Computed values

With PBEsol, we obtain for strontium hafnium titanium oxide (Sr3HfTi2O9) (space group P4/mmm, tetragonal) (-0.8% equibiaxial strain in (110)) an average volume per atom of 12.4 A^3/atom.
Experiment gives CaCO3 (Pnma) a volume of 11.35 Å³/atom (diffraction). With PET-OMat-S (machine-learned potential), we obtain for aragonite CaCO3 (space group Pnma, orthorhombic) an average volume per atom of 11.7 A^3/atom.
Calculations on HfZrTiTe6 (space group R3) with LDA yield an average volume per atom of 27.1 A^3/atom.
With r2SCAN, we obtain for ordered Ta0.75Nb0.25C (space group C2/m, monoclinic) (uniaxial [010] strain of +0.8%) an average volume per atom of 11.2 A^3/atom.
With Stillinger-Weber (force field), we obtain for ordered CdS0.8Se0.2 (space group Cm, monoclinic) (+1% equibiaxial strain in (010)) an average volume per atom of 25.8 A^3/atom.
Measurements on ZrRu (Pm-3m) find a volume of 17.16 Å³/atom (diffraction). Calculations on CsCl-type ZrRu with PBEsol yield an average volume per atom of 16.9 A^3/atom.
Calculations on MoWS4 (space group P-6m2) with PET-OMat-S+D3(BJ) (machine-learned potential) yield an average volume per atom of 17.6 A^3/atom.
Calculations on Si7C3 (space group R3m, rhombohedral) (-0.75% equibiaxial strain in (0001)) with GFN1-xTB (tight binding) yield an average volume per atom of 14.9 A^3/atom.
Calculations on the Ag-Ni-Sn compound Ag2NiSn (space group Pmn2_1, orthorhombic) (-0.8% equibiaxial strain in (010)) with PBEsol yield an average volume per atom of 16.1 A^3/atom.
Calculations on tungsten molybdenum chromium nitride (W2Mo5CrN8) (space group Pm, monoclinic) (uniaxial [010] strain of -2%) with SevenNet-0 (machine-learned potential) yield an average volume per atom of 10.1 A^3/atom.
Calculations on CoNiGeSi (space group Pm) with PBE yield an average volume per atom of 12.7 A^3/atom.
With LDA, we obtain for Al2B4N5As (space group Cm, monoclinic) (remark: doubtful: the cells may differ in a second way, such as a distortion that only some of them made, so their differences needn't come from the stated change) an average volume per atom of 9.1 A^3/atom.